Mg2La3Ga9 (space group C2/m) by r²SCAN → density of states within about 0.4 eV of the Fermi level 0.340 states/eV per atom
AsO<sub>2</sub> (space group Pnma), 2D sheet, 1 layer by HSEsol → ionization energy 9.9 eV
TiFeSi (space group Pnma), neutral vacancy on the Fe sublattice (VFe), 24-atom cell by BEEF-vdW → density of states within about 0.4 eV of the Fermi level 0.674 states/eV per atom
A15 Mo<sub>3</sub>Si by PBEsol+DMFT → largest lasting moment of a d shell in the paramagnet 0.000 μB, largest instantaneous moment of a d shell 1.739 μB
HfTaSi<sub>2</sub>C<sub>4</sub> (space group P3m1), (11-20) surface, 8.1 Å film by rMS-RPBEl → density of states within about 0.2 eV of the Fermi level 0.152 states/eV per atom
La<sub>3</sub>Au<sub>4</sub>Sn<sub>2</sub> (space group C2/m), (010) surface, 9.4 Å film by PBEsol → work function 3.7 eV
Sn2Si4CGe5 (space group R3) by HSE06 → elastic constant C33 199.7 GPa, elastic constant C44 47.25 GPa, Poisson's ratio (Hill average) 0.213, Vickers hardness (empirical estimate) 8.679 GPa
RhNi<sub>4</sub> (space group I4/m) by HSE06 → density of states within about 0.2 eV of the Fermi level 0.372 states/eV per atom, spin polarisation near the Fermi level -35.52 %, largest spin moment on one atom 0.973 μB
HfTaSe (space group P4/nmm), 2D sheet, 2 layers by rVV10 → density of states within about 0.2 eV of the Fermi level 0.658 states/eV per atom
GaTaO<sub>4</sub> (space group Pbcn), (010) surface, 5.8 Å film by r²SCAN → surface energy 0.7 J/m2
Cs<sub>2</sub>CoS<sub>2</sub>F (space group P-3m1), neutral vacancy on the S sublattice (VS), 24-atom cell, from the pure elements by HSE06 (remark: doubtful: it includes the strain energy of another functional's geometry) → formation energy 1.2 eV
ordered Ga<sub>0.5</sub>Al<sub>0.5</sub>P<sub>0.5</sub>As<sub>0.5</sub> (space group P3m1) by r²SCAN → lattice constant a 3.925 Å, lattice constant c 6.465 Å
LaScO3 (space group R3c) by r²SCAN → bulk modulus 135 GPa
GeTe2 (space group C2/c), (001) surface, 11.5 Å film by AM05 → electron affinity 4.6 eV
Gd<sub>2</sub>O<sub>3</sub>, film, in (11-20) orientation,, about 7 Å thick, with Sc for the outermost Gd by HISS → net magnetic moment 1.4 μB/atom
AuAg<sub>3</sub>In<sub>2</sub> (space group P3m1), Cd on the Ag site (CdAg) (site 4 of 6), 1 in 24 by PBEsol → substitution energy -0.1 eV
ordered MgS<sub>0.5</sub>Te<sub>0.5</sub> (space group R3m), neutral vacancy on the S sublattice (VS), 64-atom cell by HSE06 → calculated widest gap near the Fermi level 2.163 eV, calculated gap between filled and empty levels 2.163 eV
Zr<sub>3</sub>Cr<sub>2</sub>N<sub>5</sub> (space group C2/m) by PET-OMat-S (machine-learned potential) → formation energy -1.2 eV/atom
Cr<sub>3</sub>HfTi<sub>2</sub>N<sub>6</sub> (space group P3m1), neutral vacancy on the N sublattice (VN) (site 2 of 6), 48-atom cell by BEEF-vdW → density of states within about 0.4 eV of the Fermi level 0.430 states/eV per atom, spin polarisation near the Fermi level 14.08 %, net spin moment of the cell 29.94 μB, largest spin moment on one atom 2.602 μB
ordered Ba<sub>0.5</sub>Sr<sub>0.5</sub>TlI<sub>3</sub> (space group R3) by HSE06 → calculated widest gap near the Fermi level 4.352 eV, calculated gap between filled and empty levels 4.352 eV
Na<sub>3</sub>AsS<sub>4</sub> (space group Pmn2<sub>1</sub>) by revTPSS (remark: doubtful: it includes the strain energy of another functional's geometry) → formation energy -0.8 eV/atom
dreyerite (BiVO<sub>4</sub>), Si on the Bi site (Si<sub>Bi</sub>), 1 in 6 by SCAN → net spin moment of the cell 1 μB, largest spin moment on one atom 0.922 μB
Ni3In (space group Pm-3m) by r²SCAN → volume 13 Å³/atom
Pt<sub>4</sub>PdNi<sub>5</sub> (space group P4/mmm), (101) surface, 10.6 Å film by r²SCAN → mean distance to the nearest neighbour 2.527 Å, distance between the film's outermost nuclei 10.03 Å, shortest distance between two atoms 2.349 Å
ordered Hf<sub>0.75</sub>Ti<sub>0.25</sub>S<sub>1.25</sub>Se<sub>0.75</sub> (space group Cm), P on the Se site (PSe) (next to 2 Hf and 1 Ti), 1 in 9 by HSE06+D3(BJ) (remark: doubtful: it includes the strain energy of another functional's geometry) → substitution energy 2.5 eV
Al7P3As4 (space group R3m), Si substituting for Al (site 2 of 7), 1 in 21 by PET-OMat-S (machine-learned potential) → substitution energy 1.5 eV
Ge<sub>3</sub>S<sub>2</sub>I<sub>2</sub> (space group C2/m), 2D sheet, 1 layer by LDA → calculated smallest direct gap 1.105 eV
PbS (space group P63/mmc) by r²SCAN0 → volume 27 Å³/atom; vs experiment: PbS (Fm-3m): volume 26.15 Å³/atom (diffraction)
Sr<sub>2</sub>Zr<sub>2</sub>Sb<sub>2</sub>OF<sub>2</sub> (space group I4/mmm), (100) surface, 8.6 Å film by r²SCAN → surface energy 1.0 J/m2
CuZrP2 (space group P4/nmm), Mn substituting for Cu, 1 in 8 by HISS → density of states within about 0.4 eV of the Fermi level 0.228 states/eV per atom, spin polarisation near the Fermi level -9.39 %, net spin moment of the cell 3.639 μB, largest spin moment on one atom 3.978 μB
Sr<sub>2</sub>Pt<sub>4</sub>NiGe<sub>3</sub> (space group P-4m2), neutral vacancy on the Ge sublattice (VGe) (4-fold site), 30-atom cell by PBEsol → density of states within about 0.4 eV of the Fermi level 0.674 states/eV per atom
AgSi<sub>2</sub>Bi<sub>3</sub> (space group Cc) by r²SCAN → formation energy 0.4 eV/atom